* AuAgSn2 (P-3m1, no. 164): PET-MAD-S 1.6 (machine-learned potential) shear modulus (Hill average) 21.40 GPa, Young's modulus (Hill average) 57.80 GPa, elastic constant C11 88.60 GPa, elastic constant C12 57.72 GPa, elastic constant C13 40.51 GPa, elastic constant C33 127.2 GPa
* Au5Cl4Br (I4/mmm): PBEsol formation energy 0.18 eV/atom
* thortveitite-type indium germanate (C2/m, no. 12): PBEsol electron effective mass 0.23 m_e
* HfTaSi2 (R-3m): PBEsol volume 17.5 Å³/atom
* scandium aluminate (C2/m, no. 12): PBE shortest distance from O to its first shell of neighbours 1.807 Å, longest distance from O to its first shell of neighbours 2.320 Å
* Cu3ZnF8 (Cmmm, no. 65): revPBE density of states within about 0.4 eV of the Fermi level 0.422 states/eV per atom, spin polarisation near the Fermi level -93.41 %, largest spin moment on one atom 0.751 μB
* CeNi2Ge2 (I4/mmm): r2SCAN (remark: doubtful) density of states within about 0.2 eV of the Fermi level 1.195 states/eV per atom
* lead(II) oxide (Pmn21, no. 31), -0.75% biaxial strain in the (010) plane: LDA (remark: doubtful) volume 17.4 Å³/atom [measured: unstrained PbO (P4/nmm): volume = 19.88 Å³/atom (300 K, diffraction)]
* MgZnO2 (R-3m, no. 166), +1% uniaxial strain along [1-100]: PBEsol theoretical smallest direct gap 2.822 eV [measured: MgZnO2 (alloy, P63mc): band gap = 4.5 eV (film)]
* Ba2MnIr4Ge4 (Cmcm, no. 63): PBE formation energy -0.49 eV/atom
* BaSrHfSnO6 (P42/m): r2SCAN (remark: doubtful) hole mass (harmonic mean over directions) 1.347 m_e
* rock-salt ytterbium monoselenide (Fm-3m, no. 225), +3% biaxial strain in the (001) plane: PBEsol static dielectric constant 13.5
* Fe2NiPdB4 (Pm, no. 6): MACE-MPA-0 (machine-learned potential) formation energy -0.16 eV/atom
* NaHgCl2 (P4/mmm, no. 123): LAK density of states within about 0.2 eV of the Fermi level 0.262 states/eV per atom, mean Fermi velocity 6.367 10⁵ m/s
* lanthanum oxychloride (P4/nmm, no. 129), on the lattice of YOCl: PET-OMat-S+D3(BJ) (machine-learned potential) lowest optical phonon at the zone centre (negative if imaginary) 130.7 cm⁻¹
* SnHfSi2O8 (Pmmm): PBE bulk modulus 214 GPa
* TaNbO5 (I4mm, no. 107): PBEsol electron effective mass 0.38 m_e
* CoNiGeSi (P21, no. 4), +1.6% biaxial strain in the (001) plane: PBE volume 12.1 Å³/atom
* ZrSi2O6 (C222, no. 21), at 8 GPa: PBEsol lattice constant a 5.089 Å, lattice constant b 9.452 Å, lattice constant c 5.907 Å, density 2.845 g/cm³, mean distance to the nearest neighbour 1.635 Å, shortest distance from Zr to its first shell of neighbours 1.924 Å
* palladium, -1% biaxial strain in the (110) plane: PET-OMAD-S (machine-learned potential) energy relative to the unstrained cell 2.127 meV/atom, mean in-plane stress, positive in tension -2.338 GPa
* InBiO4 (Cmcm, no. 63): LDA (remark: doubtful) density of states within about 0.4 eV of the Fermi level 0.061 states/eV per atom
* TaNb (Cmmm, no. 65), on the lattice of TaW: PBE density of states within about 0.2 eV of the Fermi level 1.304 states/eV per atom, mean Fermi velocity 5.674 10⁵ m/s
* LiNbO3-type ZnSnO3 (R3c): PBEsol (remark: doubtful) formation energy -1.62 eV/atom
* Fe5B2Si (I4/mcm, no. 140), -2.4% biaxial strain in the (001) plane: PBE magnetic moment 1.03 μB/atom [measured: unstrained Fe5B2Si (tetragonal Cr5B3 type, I4/mcm): saturation moment per atom = 1.133 μB (ceramic, 5 K, SQUID magnetometry)]